Calculations on Cd substituting for Au (site 1 of 3) in Pd2Au5Ag (space group Pbam) (1 in 20) with r2SCAN meta-GGA yield a density of states within about 0.4 eV of the Fermi energy of 0.294 states/eV per atom.
With GFN1-xTB (tight binding), we obtain for a sheet of NbS2 (niobium sulfide) a density of states within about 0.4 eV of the Fermi energy of 0.902 states/eV per atom.
With r2SCAN meta-GGA, we obtain for a neutral germanium vacancy (site 2 of 7) in Ge7Si4C (space group Cm, No. 8) (36-atom simulation cell) a density of states within about 0.4 eV of the Fermi energy of 0.128 states/eV per atom.
Calculations on Zr5Ge3N (space group P63/mcm, No. 193) with HSE06 hybrid DFT yield a density of states within about 0.4 eV of the Fermi energy of 0.349 states/eV per atom.
With r2SCAN+rVV10, we obtain for a neutral phosphorus vacancy (site 1 of 3) in Y2RuNi3P4 (yttrium ruthenium nickel phosphide) (space group P-4m2, No. 115) (30-atom simulation cell) a density of states within about 0.4 eV of the Fermi energy of 0.483 states/eV per atom.
With mTASK, we obtain for a neutral titanium vacancy (site 1 of 2) in Ti3CoS6 (titanium cobalt sulfide) (space group R-3, No. 148) (30-atom simulation cell) (remark: doubtful: the cells may be in different spin or electronic states, so their differences needn't come from the stated change) a density of states within about 0.4 eV of the Fermi energy of 0.345 states/eV per atom.
With r2SCAN meta-GGA, we obtain for V3SnO8 (vanadium tin oxide) (space group P2, No. 3) a density of states within about 0.4 eV of the Fermi energy of 0.259 states/eV per atom, a DOS spin polarization near EF of 99.74 % and a max. atomic spin moment ms of 0.994 μ_B.
Calculations on AlB2-type CrB2 with HSE12s yield a density of states within about 0.4 eV of the Fermi energy of 0.174 states/eV per atom, a DOS spin polarization near EF of 1.38 % and a max. atomic spin moment ms of 2.670 μ_B. Measurements on CrB2 (P6/mmm) find an ordered moment of 0.5 μB (for Cr, in a cycloidal order, by neutron scattering, on a very thin sample).
With HSE06+D3(BJ), we obtain for Nb2Mo2S7Se (space group Pm, No. 6) a density of states within about 0.4 eV of the Fermi energy of 0.350 states/eV per atom.
Calculations on Hf2ZrC2N (space group P3m1, No. 156) with DFT (PBEsol) yield a density of states within about 0.4 eV of the Fermi energy of 0.172 states/eV per atom.
Calculations on a neutral zinc-on-platinum antisite in Hf-Pt-Ni-Zn compound HfPtNiZn (space group F-43m, No. 216) (32-atom simulation cell) with DFT-LDA yield a density of states within about 0.4 eV of the Fermi energy of 0.571 states/eV per atom.
With HSE06 hybrid DFT, we obtain for a tin atom occupying a copper lattice site in infinite-layer CaCuO2 (1/8 substitution) a density of states within about 0.4 eV of the Fermi energy of 0.078 states/eV per atom.
With r2SCAN meta-GGA, we obtain for neutral boron at an interstitial site in La-Rh-Ga compound LaRhGa5 (space group P4/mmm, No. 123) (28-atom simulation cell) a density of states within about 0.4 eV of the Fermi energy of 0.339 states/eV per atom.
Calculations on a neutral lanthanum vacancy (next to 1 La, 12 Ni and 3 Sc) in La-Sc-Ni compound La3ScNi8 (space group Cm, No. 8) (36-atom simulation cell) with DFT (PBEsol) yield a density of states within about 0.4 eV of the Fermi energy of 0.688 states/eV per atom.
With DFT (PBEsol), we obtain for the Mg-Pt-Pd compound MgPt4Pd4 (space group I4/mmm, No. 139) a density of states within about 0.4 eV of the Fermi energy of 1.041 states/eV per atom, a shear modulus (VRH average) of 79.06 GPa, a polycrystalline Young's modulus (Hill) of 211.2 GPa, an elastic constant C11 of 318.5 GPa, an elastic constant C12 of 131.4 GPa and an elastic constant C13 of 186.6 GPa.
Calculations on a neutral Cu vacancy in CuGa4Al (space group I4/mcm) (24-atom cell) with BEEF-vdW yield a density of states within about 0.4 eV of the Fermi energy of 0.334 states/eV per atom.